We ran HSE06+BSE on orthorhombic perovskite YGaO₃ and found that its 589 nm refractive index with excitonic contributions included is 2.120.
We ran WC on MgSr2Zn [Fm-3m] and found that its E_form is -0.06 eV/atom.
We ran r2SCAN on ScHfGe4 [Pm] and found that its a is 3.814 Å, its lattice parameter b is 3.751 Å, its lattice parameter c is 7.809 Å, its ρ is 7.878 g/cm3, its average nearest-neighbor distance is 2.664 Å and its average distance between Sc and its 10 nearest neighbours is 2.896 Å.
We ran HSE06 on CdZnS2 [P-4m2] (+1.6% uniaxial strain along [001], other dimensions held) and found that its calculated minimum vertical band gap is 2.295 eV.
We ran PBEsol+SOC on CuNiO₂ [Pmmm] and found that its net magnetic moment μ is 0.00 μB per atom.
We ran HSE06 on chalcopyrite zinc tin nitride (remark: without LO-TO splitting) and found that its highest phonon wavenumber at q = 0 (without LO–TO splitting) is 687 cm^-1.
We ran SevenNet-0 (machine-learned potential) on Zn2Al [I4/mmm] (remark: doubtful: it relaxed to a cell whose proportions differ from the given one's by over 8%; without LO-TO splitting) and found that its highest phonon wavenumber at q = 0 (without LO–TO splitting) is 214 cm^-1.
We ran SevenNet-l3i5 (machine-learned potential) on Ta2Nb4Mo3W3 [Cm] and found that its E_form is -0.09 eV/atom.
We ran PET-OMat-S+D3(BJ) (machine-learned potential) on La₅AuS₈ [I-4] (remark: without LO-TO splitting) and found that its highest phonon wavenumber at q = 0 (without LO–TO splitting) is 290 cm^-1.
We ran r2SCAN on BeZn₃S₄ [P-43m] (-0.8% axial strain in the [001] direction) and found that its ρ is 3.815 g/cm3, its average nearest-neighbor distance is 2.211 Å, its minimum distance from S to its nearest neighbors is 2.144 Å, its maximum distance from S to its first-shell neighbors is 2.324 Å and its mean ε_trans is 0.285 %.
We ran AM05 on HfZn₂Si [P4/mmm] and found that its density of states within about 0.2 eV of the Fermi energy is 0.309 states/eV per atom and its average Fermi velocity is 7.510 10⁵ m/s.
When Ba₂CdB₂O₆ [C2/m] (+2% axial strain in the [010] direction) is calculated with r2SCAN, the ε(0) is 12.5.
When BiSbSeTe₂ [C2/m] is calculated with r²SCAN+D3(BJ), the calculated minimum vertical band gap is 0.382 eV.
We ran LDA on Sr₄NBiO [I4mm] and found that its calculated VBM–CBM gap is 0.32 eV.
When Cd5S2Se3 [Imm2] is calculated with HSE12s, the calculated minimum vertical band gap is 1.744 eV.
We ran PBEsol on T′-La2CuO4 [I4/mmm] and found that its volume per atom is 14.0 A^3/atom. In the lab, La2CuO4 (Cmce) shows a volume of 13.63 Å³/atom (diffraction).
We ran PET-OMat-S (machine-learned potential) on Nb₂W₃Al [R-3m] and found that its C44 is 90.49 GPa, its ν_H is 0.293, its longitudinal wave velocity of the polycrystalline aggregate is 5.305 km s⁻¹, its polycrystalline shear wave velocity is 2.868 km s⁻¹ and its Debye temperature Θ_D from the average sound velocity is 369.4 K.
When MoPt [P4/mmm] is calculated with HSE12s, the calculated VBM–CBM gap is 0.00 eV.
We ran rev-vdW-DF2 on PbHg₄Se₂Te₃ [I-4m2] and found that its E_form is -0.07 eV/atom.
We ran PBEsol on TiPtCu₄ [F-43m] and found that its volume per atom is 12.5 A^3/atom.
We ran HSE06 on TeO₂ (tellurium(IV) oxide) [Fdd2] (+2% axial strain in the [010] direction) and found that its maximum distance from O to its first-shell neighbors is 2.129 Å and its mean ε_trans is -0.664 %.
We ran MACE-MPA-0 (machine-learned potential) on Nb3CO2 [Amm2] (remark: doubtful: it relaxed to a cell whose proportions differ from the given one's by over 8%) and found that its highest zone-center phonon frequency of the computed cell is 465.2 cm^-1.
When ZnPb4SSe4 [Imm2] is calculated with PBEsol, the lowest optical phonon frequency at Γ (imaginary shown as negative) is -102.6 cm^-1.
When KHI₂ [I4/mcm] is calculated with LDA, the E_form is -1.06 eV/atom.
We ran HSE06 on Sc3Te2Se [P-3m1] and found that its lowest optical phonon frequency at Γ (imaginary shown as negative) is 94.72 cm^-1.
We ran PBEsol on ZnV₂N₄ [Fd-3m] and found that its volume per atom is 9.8 A^3/atom.
We ran PBEsol on Sr2GaO4 [I4/mmm] and found that its volume per atom is 13.4 A^3/atom.
We ran GAM on Si [Ia-3] (-3% biaxial strain in the (001) plane) and found that its volume per atom is 17.1 A^3/atom. When unstrained Si (Ia-3) is measured, the volume is 18.26 Å³/atom (diffraction).
When rock salt magnesium selenide is calculated with r²SCAN-L, the calculated VBM–CBM gap is 2.30 eV. Experiment gives MgSe (zincblende, F-43m) a band gap of 4.0 eV.
We ran MACE-MPA-0 (machine-learned potential) on Sr₈Co₃Ru [Pm-3m] and found that its volume per atom is 34.7 A^3/atom.
When SrPbSO₆ [P312] is calculated with LDA, the G_Hill is 45.26 GPa, the VRH-averaged elastic modulus E is 119.3 GPa, the C11 is 231.5 GPa, the C12 is 136.7 GPa and the C13 is 57.93 GPa.
We ran HSE06 on ordered Sn₀.₅Si₀.₅O₂ [I-4] ((001)-plane biaxial strain: +4.5%) and found that its volume per atom is 19.4 A^3/atom.